DFT results

At the GGA-PBEsol level, cadmium tin arsenide (space group R3̄m) shows a bulk modulus K of 73 GPa.

In experiments on ZrS2 (P-3m1), the bulk modulus is 32.7 GPa (powder, synchrotron XRD without pressure medium). At the vdW-DF-C09 level, zirconium disulfide (space group P3̄m1) shows a bulk modulus K of 44 GPa.

At the GGA-PBE level, Ru₃W (space group Pm3̄m) shows a bulk modulus K of 319 GPa.

According to MACE-MPA-0 (machine-learned potential), NaBSe₂ (space group Amm2) has a bulk modulus K of 26 GPa.

According to GGA-PBE, Zn₃Mn (space group Pm3̄m) (remark: not the ground state) has a bulk modulus K of 90 GPa.

According to GGA-PBE, HgZn₅Se₂Te₄ (space group P3m1) has a bulk modulus K of 44 GPa.

At the PET-MAD-S 1.6 (machine-learned potential) level, SnGe₂N₄ (space group Imma) shows a bulk modulus K of 212 GPa.

When GeTe (R3m) is measured, the bulk modulus is 36.7 GPa (resonant ultrasound spectroscopy at room temperature). At the LDA level, cubic germanium telluride shows a bulk modulus K of 60 GPa.

At the PET-OMAD-S+D3(BJ) (machine-learned potential) level, Ga₅In₂P₇ (space group R3m) shows a bulk modulus K of 79 GPa.

According to SevenNet-l3i5 (machine-learned potential), Ir₃PdGe₂Si₂ (space group Pm) has a bulk modulus K of 153 GPa.

According to MACE-MPA-0 (machine-learned potential), AlCoMnNb (space group F4̄3m) has a bulk modulus K of 176 GPa.

At the PET-OMat-S (machine-learned potential) level, Al₃Ga₂YN₆ (space group P3m1) (remark: doubtful: the cell is unstable against strain in DFT) shows a bulk modulus K of 157 GPa.

According to SevenNet-0 (machine-learned potential), Nb₂HfCN₂ (space group P3m1) has a bulk modulus K of 312 GPa.

According to GGA-PBE, GaIn₂ScO₆ (space group R3) has a bulk modulus K of 164 GPa.

According to MACE-MPA-0 (machine-learned potential), BiGaIn₂Li₄ (space group R3̄m) has a bulk modulus K of 28 GPa.

At the PET-OMat-S+D3(BJ) (machine-learned potential) level, Sc₂Zn₂S₅ (space group P3̄m1) shows a bulk modulus K of 55 GPa.

At the PET-MAD-S 1.6+D3(BJ) (machine-learned potential) level, Hf3Si3N8 (space group R-3m) shows a bulk modulus K of 242 GPa.

At the PET-OMat-S (machine-learned potential) level, ordered Nb₀.₅Ta₀.₅W (space group P4mm) shows a bulk modulus K of 228 GPa.

At the MACE-MPA-0 (machine-learned potential) level, Ag6AlPb (space group Pmm2) shows a bulk modulus K of 66 GPa.

In the lab, Ni (Fm-3m) shows a bulk modulus of 176 GPa (fcc, commercial purity). At the GGA-PBEsol level, fcc nickel shows a bulk modulus K of 232 GPa.

At the SevenNet-l3i5 (machine-learned potential) level, PbRuSr₂O₆ (space group P4/mmm) shows a bulk modulus K of 122 GPa.

In the lab, LiBaF3 (Pm-3m) shows a bulk modulus of 74.24 GPa (cubic, 293 K, adiabatic, from single-crystal elastic constants, ultrasonic pulse). According to GGA-PBEsol, lithium barium fluoride (space group Pm3̄m) has a bulk modulus K of 80 GPa.

According to GGA-PBEsol, CuTa₂ (space group P4/mmm) has a bulk modulus K of 177 GPa.

At the PET-MAD-S 1.6 (machine-learned potential) level, Ga₄PAs₂Sb (space group P3m1) shows a bulk modulus K of 63 GPa.

According to PET-MAD-S 1.6 (machine-learned potential), WNbCAs (space group Pmma) has a bulk modulus K of 184 GPa.

According to GGA-PBE, Ru₂Ba₃KO₉ (space group P6₃/mmc) has a bulk modulus K of 47 GPa.

At the PET-MAD-S 1.6+D3(BJ) (machine-learned potential) level, ordered CdSe₀.₅Te₀.₅ (space group R3m) shows a bulk modulus K of 44 GPa.

When unstrained PbSe (Fm-3m) is measured, the bulk modulus is 48.5 GPa. According to PET-OMAD-S (machine-learned potential), lead selenide (space group Fm3̄m) (keeping the PbS lattice) has a bulk modulus K of 77 GPa.

At the GGA-PBE level, TaNbP2 (space group P-6m2) shows a bulk modulus K of 193 GPa.

At the SevenNet-l3i5 (machine-learned potential) level, CuPtZr₂ (space group P4/mmm) shows a bulk modulus K of 131 GPa.

According to GGA-PBE, ordered YIn₀.₅Ga₂.₅ (space group I4/mmm) has a bulk modulus K of 63 GPa.

At the PET-OMat-S (machine-learned potential) level, Hg2Zn2S3Se (space group P3m1) shows a bulk modulus K of 54 GPa.